When ZrO2 (P21/c) is measured, the volume is 11.88 Å³/atom (diffraction). rigid-ion Morse (force field) gives monoclinic ZrO2 (space group P2_1/c) a mean atomic volume of 11.8 Å^3/atom.
When GeO2 (P42/mnm) is measured, the volume is 9.26 Å³/atom (diffraction). PBEsol predicts that tetragonal GeO2 has a mean atomic volume of 9.4 Å^3/atom.
PET-OMAD-S (machine-learned potential) predicts that Pt2GeSi (space group Pmma) has a mean atomic volume of 15.1 Å^3/atom.
r²SCAN+rVV10 gives Bi2SbGaTe6 (space group Cm) a mean atomic volume of 33.0 Å^3/atom.
PBEsol gives SiGe3N4O2 (space group P1) a mean atomic volume of 13.3 Å^3/atom.
PET-OMAD-S+D3(BJ) (machine-learned potential) gives Ga5P3As2 (space group R3m) a mean atomic volume of 20.5 Å^3/atom.
PET-OMAD-S (machine-learned potential) predicts that K2Na2SiGeAs4 (space group C2) has a mean atomic volume of 27.3 Å^3/atom.
GFN1-xTB (tight binding) predicts that B3 BeTe has a mean atomic volume of 21.4 Å^3/atom.
Experimentally, LiNbO3 (R3c) has a volume of 10.55 Å³/atom (diffraction). PBE predicts that ferroelectric LiNbO3 (space group R3c) has a mean atomic volume of 10.9 Å^3/atom.
PBE gives Sn3GeF8 (space group C2) a mean atomic volume of 19.7 Å^3/atom.
SevenNet-l3i5 (machine-learned potential) predicts that Pd2GeSi (space group Pmn2_1) has a mean atomic volume of 15.9 Å^3/atom.
PET-OMat-S (machine-learned potential) predicts that Ni8GeSi3 (space group Pm) has a mean atomic volume of 11.2 Å^3/atom.
PBEsol gives Hf2ZrTi2N5 (space group Imm2) a mean atomic volume of 10.7 Å^3/atom.
rev-vdW-DF2 predicts that NaLi3Cl4 (space group Pm-3m) has a mean atomic volume of 18.5 Å^3/atom.
PBEsol predicts that TaWMo (space group Fmm2) has a mean atomic volume of 16.1 Å^3/atom.
Measurements on AsI3 (R-3) find a volume of 40.19 Å³/atom (diffraction). r²SCAN+rVV10 predicts that AsI3 (space group R-3) has a mean atomic volume of 37.9 Å^3/atom.
In the lab, SnSO4 (Pnma) shows a volume of 13.87 Å³/atom (diffraction). LDA gives SnSO4 (space group Pnma) a mean atomic volume of 12.5 Å^3/atom.
When CsF (Fm-3m) is measured, the volume is 27.11 Å³/atom (diffraction). r2SCAN gives B1 CsF a mean atomic volume of 27.2 Å^3/atom.
Experimentally, KNbO3 (P4mm) has a volume of 12.98 Å³/atom (diffraction). PBE gives KNbO3 (space group R-3) a mean atomic volume of 15.7 Å^3/atom.
MACE-MPA-0 (machine-learned potential) gives B2 AlCo (space group Pm-3m) a mean atomic volume of 11.6 Å^3/atom.
PET-OMat-S (machine-learned potential) predicts that Ti3Zr2N5 (space group C2/m) has a mean atomic volume of 10.7 Å^3/atom.
Experimentally, Ti (P63/mmc) has a volume of 17.66 Å³/atom (diffraction). MEAM (force field) predicts that Ti (space group Fm-3m) has a mean atomic volume of 17.6 Å^3/atom.
When NaS2 (I-42d) is measured, the volume is 22.62 Å³/atom (diffraction). PBE gives NaS2 (space group I-42d) a mean atomic volume of 23.3 Å^3/atom.
PET-MAD-S 1.6 (machine-learned potential) gives Zr2Zn (space group I4/mmm) a mean atomic volume of 20.4 Å^3/atom.
PBEsol gives Al2B3P5 (space group Cm) a mean atomic volume of 14.7 Å^3/atom.
r2SCAN predicts that Pd2Sb2TeSe (space group P2_1) has a mean atomic volume of 23.0 Å^3/atom.
PET-OMAD-S (machine-learned potential) gives InAl3As4 (space group Amm2) a mean atomic volume of 24.1 Å^3/atom.
LDA predicts that CuInPI (space group R3m) has a mean atomic volume of 25.4 Å^3/atom.
PBEsol gives Sr3CaMg8 (space group P3m1) a mean atomic volume of 29.7 Å^3/atom.
SevenNet-0 (machine-learned potential) gives Ba2CoNiO5 (space group P4/mmm) a mean atomic volume of 14.2 Å^3/atom.
MS2 gives AlInSb2 (space group P-4m2) a mean atomic volume of 31.8 Å^3/atom.
In the lab, SnSe2 (P-3m1) shows a volume of 25.64 Å³/atom (diffraction). PBE+D3(BJ) predicts that 1T-SnSe2 has a mean atomic volume of 25.6 Å^3/atom.